Au3Ga2Ba (space group P-3m1) by PBEsol (remark: doubtful: the cell and its end members may not have kept one structure) → enthalpy of mixing ΔH_mix from the P6/mmm end members BaGa5 and BaAu5 -196.4 meV/atom
TaWSi4 (space group Cmmm), (010) surface, 4.0 Å film by r²SCAN → density of states within about 0.2 eV of the Fermi energy 0.974 states/eV per atom
chalcopyrite lithium indium telluride (space group I-42d), (110) face, thickness t = 13.8 Å by PBE → mean nearest-neighbour (NN) spacing 2.762 angstrom, height difference between the highest and lowest nuclei in the film 12.26 angstrom, minimum nearest-neighbour distance 2.674 angstrom
ordered AgBr0.75Cl0.25 (space group Pm-3m) by PBE → formation energy from the elements -0.4 eV atom⁻¹
silver indium sulfide (space group R-3m) by HSE06@PBE (remark: doubtful: the step to a band edge, which was taken from another method's bands, may not hold here) → calculated smallest direct gap 1.090 eV; vs lab value: AgInS2 (chalcopyrite, I-42d): band gap 1.9 eV (direct, at unspecified low temperature, electroreflectance)
magnesium diboride (space group Cmmm) by r²SCAN → density of states within about 0.4 eV of the Fermi energy 0.211 states/eV per atom
Cu3In2AlO6 (space group C2/m), Zn substituting for In, 1 in 6 by PBEsol (remark: doubtful) → total spin moment per cell 1 Bohr magnetons
stannous fluoride (space group P4_12_12), (001) face, thickness t = 8.5 Å by PBE → mean nearest-neighbour (NN) spacing 2.100 angstrom, height difference between the highest and lowest nuclei in the film 7.108 angstrom, minimum nearest-neighbour distance 2.099 angstrom
FeCa2O3Cl (space group P4/nmm) by PBE+D3(BJ) → net magnetic moment μ 0.6 Bohr magnetons per atom
ZnSiSb2 (space group P3m1) by PBE → density of states within about 0.2 eV of the Fermi energy 0.308 states/eV per atom
yttrium niobate (space group P2_1) by PBEsol (remark: doubtful: it includes the strain energy of another functional's geometry) → formation energy from the elements -3.2 eV atom⁻¹
Zn2HgSeTe2 (space group Imm2), (100) face, thickness t = 4.3 Å by HSE06@PBE → calculated electronic band gap 2.4 eV
fcc copper, (111) face, thickness t = 8.4 Å by r²SCAN → calculated electronic band gap 0.0 eV; vs lab value: bulk Cu (Fm-3m): band gap 0 eV (a metal, no gap)
delta′-LiAl3 (space group Pm-3m), (111) surface, 16.3 Å film by PBE+D3 (remark: doubtful: it includes the strain energy of another functional's geometry) → surface energy per unit area 1.1 J/m2
SnSi2Ge3 (space group Imm2), (010) face, 18.0-Å-thick slab passivated with hydrogen by LDA → calculated smallest direct gap 0.398 eV
SnTi2N3Br (space group P4/mmm), (110) face, thickness t = 6.5 Å by PBEsol → density of states within about 0.2 eV of the Fermi energy 0.304 states/eV per atom
Cu5Ni2 (space group C2/m), (100) face, thickness t = 12.3 Å by MACE-MPA-0 (machine-learned potential) → surface energy per unit area 1.7 J/m2
palladium ditelluride (space group Pa-3), copper atom occupying a palladium lattice site (CuPd), substitution level 1/8 by SevenNet-l3i5 (machine-learned potential) → substitutional energy 0.9 eV
ZrTaTe3S (space group Pm) by PBE+D3(BJ) → formation energy from the elements -0.8 eV atom⁻¹
PtSi4 (space group P4/nbm), neutral silicon-on-platinum antisite defect (SiPt), 40-atom supercell by PBE → density of states within about 0.4 eV of the Fermi energy 0.359 states/eV per atom
FePt2Ni (space group P4/mmm) by PBE → lattice parameter a 2.717 angstrom, cell length c 7.418 angstrom; vs lab value: a = 3.871, c = 3.635 Å (ferronickelplatinum)
Nb2TaCN2 (space group Imm2), (010) face, thickness t = 6.6 Å by r²SCAN (remark: doubtful: it includes the strain energy of another functional's geometry) → surface energy per unit area 1.5 J/m2
PtSnS3Se (space group Ima2), neutral sulfur-on-platinum antisite defect (SPt), 24-atom supercell by r²SCAN → average nearest-neighbor outward relaxation at the defect site 0.084 angstrom, largest displacement of a host atom 0.165 angstrom
Ca3GaAl2Sb (space group Imm2) by SevenNet-l3i5 (machine-learned potential) → polycrystalline shear modulus in the Voigt-Reuss-Hill approximation 17.86 GPa, VRH Young's modulus 46.40 GPa, νH 0.299, aggregate compressional wave velocity VP 4.409 km/s, transverse elastic wave velocity in the polycrystal 2.360 km/s, Debye characteristic temperature from elastic data 261.4 K